Calculated properties

rutile molybdenum(IV) oxide (P4_2/mnm), +2.4% shear deformation between [110] and [001] / DFT (r2SCAN) (remark: without LO-TO splitting) / top zone-centre optical mode: 604 1/cm [observed: MoO2 (monoclinic, P21/c): highest zone-centre phonon 740 cm⁻¹ (film, Raman spectroscopy)]
CsH2I (Pmmn) / SCAN+rVV10 / heat of formation: -1.0 eV/atom